First-principles data

formula  space group  case  functional  remark  result  expt.
TaMo3S5Se3  P3m1  +3% biaxial strain in the (0001) plane  LDA  doubtful  maximum spin magnetic moment on a single atom 0.008 Bohr magnetons  -
orthorhombic In4GaP4As  Imm2, No. 44  -  LDA  -  incompressibility 71 GPa  -
Cd3ZnSe4  Pm  -  r²SCAN  -  relative energy vs. P21 ordering 7.023 meV/atom  -
rhombohedral ordered PbS0.5Se0.5  R-3m, No. 166  on the lattice of Sn2SSe  PET-MAD-S 1.6 (machine-learned potential)  -  single-crystal elastic constant C44 53.53 GPa; Poisson's ratio νH in the Hill approximation 0.323; longitudinal sound velocity vl (polycrystalline) 3.613 km/s; polycrystalline shear wave velocity 1.846 km/s; θD^el 207.7 K  -
cubic SrTiO3  -  +2.4% biaxial strain in the (110) plane  MS2  -  average volume per atom 12.4 Å3/atom  unstrained SrTiO3 (Pm-3m): volume 11.91 Å³/atom (diffraction)
orthorhombic ordered Ga0.5Al0.5As  Pmn21, No. 31  -  PET-OMAD-S (machine-learned potential)  -  average volume per atom 22.8 Å3/atom  -
tetragonal Ni6MgAlC2  P4/mmm, No. 123  at 5 GPa  r²SCAN  -  average DOS within approximately ±0.2 eV of the Fermi level 0.509 states/eV per atom  -
ScGaN2  R-3m  -3% uniaxial strain along [11-20]  SevenNet-l3i5 (machine-learned potential)  -  strain-induced change in total energy 7.054 meV/atom; σ_uniaxial (tensile > 0) -7.726 GPa  -
GaAl3P2As2  Pm  -  LDA (VWN)  -  theoretical smallest valence-to-conduction band gap at the same k-point 1.147 eV  -
B2 NiZn  -  -  revTPSS  doubtful; without LO-TO splitting  ω_max(Γ) 273 cm⁻¹  -
BaFeF5  P212121  -  r²SCAN  -  maximum spin magnetic moment on a single atom 4.260 Bohr magnetons  -
zinc-blende ZnSe  F-43m, No. 216  -  B3LYP  -  theoretical Eg 2.39 eV  band gap 2.67 eV (zincblende)
monoclinic GaAlTe3  C2/m, No. 12  -  rev-vdW-DF2  doubtful  average DOS within approximately ±0.2 eV of the Fermi level 0.133 states/eV per atom  -
cubic Pt3Li  Pm-3m, No. 221  -  PBE  -  average DOS within approximately ±0.2 eV of the Fermi level 0.549 states/eV per atom  -
zinc-blende FeN  F-43m  -1.6% uniaxial strain along [110]  PET-OMat-S (machine-learned potential)  -  lowest zone-center optical phonon frequency (negative if imaginary) 607.7 cm⁻¹  -
tetragonal Ni2NF  P-4m2, No. 115  -  LDA  doubtful: it includes the strain energy of another functional's geometry  E_f -0.70 eV/atom  -
Pb2HfTiO6  I4/m  -2.25% biaxial strain in the (001) plane  PBE  -  average volume per atom 13.0 Å3/atom  -
NaFeO2  R-3m  +0.8% uniaxial strain along [0001]  LDA  -  length of lattice vector a 2.850 Å; c 15.34 Å; mass per unit volume 5.117 g/cm3; average nearest-neighbor distance ⟨dNN⟩ 2.006 Å; min. Fe–1NN distance 1.915 Å; longest Fe–neighbour distance in the first coordination sphere 1.915 Å  unstrained NaFeO2 (F5_1 type, R-3m): a = 3.03, c = 15.96 Å; unstrained NaFeO2 (phase not stated): density 4.05 g/cm³
cubic perovskite BaTiO3  -  +0.5% uniaxial strain along [110]  PBEsol  doubtful  orientationally averaged effective hole mass (harmonic average) 1.100 m₀  -
HgZnSeTe  R3m  -  Stillinger-Weber (force field)  without LO-TO splitting  ω_max(Γ) 291 cm⁻¹  -
orthorhombic MnCoNi2  Pmm2, No. 25  -4.5% biaxial strain in the (001) plane, other dimensions held  MEAM (force field)  -  strain-induced change in total energy 64.37 meV/atom; mean in-plane stress σ∥ (positive = tensile) -22.75 GPa  -
RuCoNi  C2/m  +3% uniaxial strain along [010]  r²SCAN  -  average DOS within approximately ±0.2 eV of the Fermi level 1.096 states/eV per atom; spin polarisation near the Fermi level -35.41 %; maximum spin magnetic moment on a single atom 1.988 Bohr magnetons  -
tetragonal Hf2ZrTiO8  P-42m, No. 111  -4.5% biaxial strain in the (001) plane  PBE  -  average volume per atom 10.4 Å3/atom  -
cubic ordered Nb3In0.5Ga0.5  Pm-3, No. 200  -  MACE-MPA-0 (machine-learned potential)  -  incompressibility 116 GPa  -
cubic K2MnF6  -  on the lattice of Rb2MnF6  r²SCAN  -  net magnetization 0.33 μ_B/atom  -
rhombohedral Y6ScGaN8  R-3m, No. 166  -  PET-OMAD-S (machine-learned potential)  -  lowest zone-center optical phonon frequency (negative if imaginary) 50.25 cm⁻¹  -
tetragonal NiCo2Si3  P4/mmm, No. 123  -  r²SCAN  doubtful: it includes the strain energy of another functional's geometry  E_f -0.28 eV/atom  -
monoclinic BiSb3Se2Te4  Cm, No. 8  -  rev-vdW-DF2  -  average volume per atom 32.3 Å3/atom  -
trigonal Ti3Ta5C4  P3m1, No. 156  -1% uniaxial strain along [0001]  PBE  -  theoretical Eg 0.00 eV  -
trigonal ordered Cd0.5Zn0.5O  P3m1, No. 156  -  PBEsol  -  length of lattice vector a 3.379 Å; c 5.637 Å; mass per unit volume 6.249 g/cm3; average nearest-neighbor distance ⟨dNN⟩ 2.018 Å; min. O–1NN distance 1.939 Å; longest O–neighbour distance in the first coordination sphere 2.197 Å  -
rock-salt NaBr  Fm-3m  at 2 GPa  HSE06  -  theoretical Eg 5.55 eV  NaBr (Fm-3m) at ambient pressure: band gap 7.1 eV
orthorhombic V2SiO5  Cmc21, No. 36  -  r²SCAN  -  maximum spin magnetic moment on a single atom 1.810 Bohr magnetons  -